First-principles data

formula  symmetry  case  method  remark  result  experiment
chalcopyrite MgGeAs$_2$  -  -  HSEsol  -  calculated direct gap E$_g$^dir 1.57 eV; crystal density 4.24 g/cm3; energy above the convex hull of competing phases 12 meV/atom  -
Zr2SeS2  C2/m  wavelength: 555, thickness: 200  PBEsol, for the best-conducting or the mean polarisation  above a zero of ε1 at 1.96 eV that is too damped to count  lowest plasmon energy for the most conductive or the average polarisation 19.29 eV  -
LaSc$_2$O$_4$  Cmcm  -  r2SCAN, from the optical spectrum  -  free-carrier plasma frequency ω$_p$ 2.86 eV  -
CdZnSeS  I2$_1$2$_1$2$_1$  -  DFT (r2SCAN)  -  formation energy -0.84 eV per atom  -
Ba$_2$Ir$_3$O$_8$  C2/m  -  DFT (r2SCAN)  -  mean atomic volume 15.1 Å^3/atom  -
Cs$_2$I$_3$O$_8$(IO$_3$)  P6$_3$  -  hybrid DFT (HSE06)  -  calculated energy gap 4.33 eV  -
Li$_2$Ga$_2$GeS$_6$  Fdd2  -  a fit to the RPA's screening (on r2SCAN's bands)  -  range-separation parameter μ 1.21 Å⁻¹  -
(10$\bar{1}$2)-oriented Hf$_2$SnP surface  P6$_3$/mmc  -  DFT (r2SCAN)  -  work function Φ 3.71 eV  -
Sn5Se6  C2/m  -  Eliashberg theory (on r2SCAN's linear response, with PBEsol's spin-orbit correction)  -  r2SCAN electronic specific heat coefficient γ, including any spin-orbit correction 16.85 mJ/(mol K²); anisotropic Eliashberg T$_c$ (r2SCAN, with any spin-orbit correction) 4.6 K; λ$_{ep}$ 0.85; isotropic Eliashberg T$_c$ (r2SCAN, SOC-corrected where applicable) 4.5 K; relative spread of the superconducting gap over the Fermi surface (r2SCAN, with any SOC correction) 36 %; clean-limit London penetration depth (r2SCAN, with any spin-orbit correction) 101 nm  -
Lu$_6$Zn$_{23}$  Fm$\bar{3}$m  -  DFT (r2SCAN)  -  shear modulus 49 GPa; Young's modulus E 125 GPa  -
Na5YO4  Pbca  temperature: 300  DFT (r2SCAN)  -  c-axis phonon thermal conductivity κ$_{ph}$ at T = 300 K (Boltzmann transport equation, r²SCAN meta-GGA) 2.46 W/mK  -
CdGeO$_3$ ilmenite  -  -  optB86b-vdW  -  mean atomic volume 11.5 Å^3/atom  CdGeO3 (C2/c): volume = 12.98 Å³/atom (diffraction)
NaBiTe$_2$  Fd$\bar{3}$m  -  DFT (r2SCAN)  -  high-frequency dielectric constant ε$_∞$ 12.02  -
VFeCo4Ga2  P4/mmm  -  DFT (r2SCAN)  -  shear modulus 103 GPa; Young's modulus E 263 GPa  -
Dy$_2$O$_2$Te  I4/mmm  -  hybrid DFT (HSE06)  4f levels left out  calculated energy gap 1.68 eV  -
ZrTe$_4$  P2$_1$/m  -  DFT (r2SCAN)  -  calculated direct gap E$_g$^dir 0.49 eV  -
Mn2TeO6  P42/mnm  -  r2SCAN with the gap of HSE06, with independent particles  -  film n at 365 nm 1.86  -
KHgCl3  Pnma  -  r2SCAN+rVV10  -  crystal density 3.90 g/cm3; energy above the convex hull of competing phases 53 meV/atom; cohesive energy 2.53 eV per atom  -
W$_3$B$_2$  I4$_1$/amd  -  DFT (r2SCAN)  -  shear modulus 196 GPa; Young's modulus E 495 GPa  -
ScCrVSe$_4$  Cm  -  Boltzmann equation in r2SCAN  -  relative coherence contribution to the lattice thermal conductivity at 300 K (BTE, r2SCAN) 1.85 %; mean phonon Γ/ω at 300 K (r2SCAN BTE) 0.93 %  -
BaZnO$_2$  P3$_1$21  -  hybrid DFT (HSE06)  -  calculated direct gap E$_g$^dir 3.99 eV; calculated E$_g$ (with SOC) 3.97 eV  -
YCu$_2$Sn$_2$  P4/nmm  -  time-dependent LDA  -  energy loss at the strongest EEL peak by time-dependent density functional theory 14.4 eV  -
orthorhombic YMnO$_3$  -  -  DFT (r2SCAN)  -  formation energy -3.03 eV per atom  -
Y$_2$NpS$_3$  I4/mmm  -  DFT (r2SCAN)  -  formation energy -2.20 eV per atom  -